Simulation summary

crystal & symmetry & system & functional & volume per atom [Å^3/atom] & lab value \\
\hline
GaVGe2 & R3m & - & rev-vdW-DF2 & 16.9 & - \\
hexagonal ordered Sn₀.₅Si₀.₅O₂ & No. 173 & - & SevenNet-0 (machine-learned potential) & 20.1 & - \\
spherocobaltite (CoCO₃) & - & NSP calculation & LDA & 7.9 & CoCO3 (R-3c): volume 9.37 Å³/atom (diffraction) \\
tetragonal Hf₃SnS₈ & No. 115 & - & PBE & 21.1 & - \\
tetragonal Ru₃Pt₂Ni₃ & No. 99 & - & PBEsol & 12.7 & - \\
lithium niobate-type ZnGeO₃ & - & (101̄0) in-plane biaxial strain of +1% & PBE & 10.1 & - \\
rhombohedral ordered Hf₀.₆Zr₀.₄C & No. 166 & uniaxial strain ε = +1% along [0001] & PET-OMat-S (machine-learned potential) & 12.8 & - \\
δ-AuSn & No. 194 & - & PBEsol & 23.3 & volume 22.35 Å³/atom (diffraction) \\